Simulation summary

GGA-PBE gives the (100) tetragonal K2PtH4 surface in I4/mmm, #139 (8.5 Å thick layer) a calculated smallest direct gap of 2.807 eV.

GLLB-SC gives the (100) surface of CdZn2S3 in I-4m2 (3.9 Å film) a calculated smallest direct gap of 4.224 eV.

r²SCAN predicts that the (010) orthorhombic titanium orthosilicate surface in Pmn21, #31 (9.0 Å thick layer) has a calculated smallest direct gap of 3.552 eV.

PBE+D3(BJ) predicts that the (100) tetragonal SiGeO4 surface in P-421m, #113 (8.7 Å thick layer) has a calculated smallest direct gap of 2.805 eV.

In experiments on CaSe (Fm-3m), the smallest direct gap is 4.9 eV (NaCl structure, 2 K, at X). HSE06@PBE gives rock-salt CaSe in Fm-3m a calculated smallest direct gap of 4.173 eV.

PBE0@PBE gives the (11-20) rhombohedral zinc silicon nitride surface in R3m, #160 (7.7 Å thick layer) a calculated smallest direct gap of 3.211 eV.

When bulk HfO2 (phase not stated) is measured, the smallest direct gap is 5.9 eV. GGA-PBEsol gives the (101) tetragonal hafnium oxide surface (11.9 Å thick layer) a calculated smallest direct gap of 4.194 eV.

Measurements on BN (hexagonal layered, P63/mmc) find a smallest direct gap of 6.36 eV (film, 300 K, photocurrent excitation spectroscopy). rev-vdW-DF2 gives a two-dimensional crystal of hexagonal boron nitride in P-6m2, #187 (N = 4 layers) a calculated smallest direct gap of 4.408 eV.

PBE0@PBE gives trigonal Al2GaP2As in P3m1, #156 a calculated smallest direct gap of 3.037 eV.

HSE06@PBE gives the (100) surface of CsInSe3 in P21/c (8.0 Å film) a calculated smallest direct gap of 2.754 eV.

Experiment gives bulk HgTe (F-43m) a band gap of 0 eV (a semimetal, at an unstated temperature). HSE gives the (110) zinc-blende mercury telluride surface (9.4 Å thick layer) a calculated smallest direct gap of 1.188 eV.

As measured, bulk Cu2O (cuprite, Pn-3m) has a band gap of 2.17 eV. HSE predicts that the (111) cubic cuprous oxide surface in Pn-3m, #224 (9.8 Å thick layer) has a calculated smallest direct gap of 1.894 eV.